crystal; symmetry; system; theory; remark; result; expt.
zinc-blende CdSe; F-43m; -; PET-OMat-S (machine-learned potential); -; volume 30 Å³/atom; CdSe (P63mc): volume 28.05 Å³/atom (diffraction)
dhcp Al; P63/mmc; -; PBE; without LO-TO splitting; highest zone-center phonon 314 cm-1; -
Ge1 Nb2 Si3 Ta2; Pm; -; PET-OMAD-S (machine-learned potential); -; formation energy -0.4 eV/atom; -
AlAgO3; Pm-3m; -; PBEsol; -; lowest optical phonon at the zone centre (negative if imaginary) -328.4 cm⁻¹; -
α-CsCl; Pm-3m; +1% biaxial strain in the (001) plane; PBE; -; calculated band gap 4.9 eV; unstrained CsCl (CsCl type, Pm-3m): band gap 8.3 eV (mostly low-temperature values)
Hf2 N2 S1; Immm; -; PBEsol; without LO-TO splitting; highest zone-center phonon 678 cm-1; -
mercury sulfide HgS; P6₃mc; -; PBEsol+D3; -; lowest optical phonon at the zone centre (negative if imaginary) 12.81 cm⁻¹; -
nickel mercury carbide Ni₃HgC; Pm-3m; -; LDA; -; formation energy 0.0 eV/atom; -
Sc2InAlN4; Cmmm; +2% uniaxial strain along [100]; HSEsol; -; calculated smallest direct gap 1.925 eV; -
Al1 B1 N1 Sb1; Pmm2; under 3 GPa pressure; LDA; -; density of states within about 0.2 eV of the Fermi level 0.234 states/eV per atom; -
MgAg6Cl8; Fm-3m; -; PET-OMAD-S (machine-learned potential); -; "shear modulus (Hill average) 8.80 GPa; Young's modulus (Hill average) 24.81 GPa; elastic constant C11 64.52 GPa; elastic constant C12 36.22 GPa; elastic constant C44 6.34 GPa"; -
Ge1 S4 Si1; I-4; biaxially strained by -1% in the (001) plane; PBEsol; -; "lattice constant a 5.488 Å; lattice constant c 8.893 Å; density 2.839 g/cm³; mean distance to the nearest neighbour 2.151 Å; shortest distance from Si to its first shell of neighbours 2.134 Å; longest distance from Si to its first shell of neighbours 2.134 Å"; -
silver antimonide Ag₃Sb; P-6m2; biaxially strained by -2% in the (0001) plane; PET-MAD-S 1.6 (machine-learned potential); -; "energy relative to the unstrained cell 6.248 meV/atom; mean in-plane stress, positive in tension -2.626 GPa"; -
S1 Se1 W1; P-3m1; -; PBE+D3(BJ); -; "shear modulus (Hill average) 46.58 GPa; Young's modulus (Hill average) 111.6 GPa; elastic constant C11 226.2 GPa; elastic constant C12 43.98 GPa; elastic constant C13 11.96 GPa"; -
C1 O4 Si1; F-43m; -; PBE+rVV10L; -; volume 13 Å³/atom; -
Ba2LaTaO6; R-3; -; PBEsol; -; volume 16 Å³/atom; -
Se1 Sn2 Te1; -; two-dimensional crystal; PBE; doubtful: the k-points may have missed a band edge, or a crossing of bands; calculated smallest direct gap 0.819 eV; -
iron silicide Fe₂Si₃; P-4c2; -; r²SCAN+rVV10; -; electron effective mass 2.01 m_e; -
C1 Cr2 N1; P-6m2; uniaxially strained by -3% along [0001]; RPBE; -; density of states within about 0.2 eV of the Fermi level 0.475 states/eV per atom; -
tin zirconium titanium oxide Sn₂ZrTiO₆; Fm-3m; -; PBE; -; formation energy -2.2 eV/atom; -
aluminum scandium gallium nitride AlSc₂Ga₃N₆; P3m1; uniaxially strained by -1% along [0001]; PBEsol; -; calculated smallest direct gap 1.880 eV; -
LaCuOS; P4/nmm; -; HSE06; -; calculated smallest direct gap 2.773 eV; band gap 3.1 eV (ZrCuSiAs type, direct)
lead niobium zirconium oxide Pb₂NbZrO₆; P4/mmm; -; PBE; -; "lattice constant a 4.136 Å; lattice constant c 8.278 Å; density 8.145 g/cm³; mean distance to the nearest neighbour 2.223 Å"; -
I2 Sb1 Se16 Ta3; F222; cell parameters taken from Ta₃NbSe₁₆I₂; PBEsol; -; "mean distance to the nearest neighbour 2.540 Å; mean distance from the Sb site to its 8 nearest neighbours 2.837 Å"; -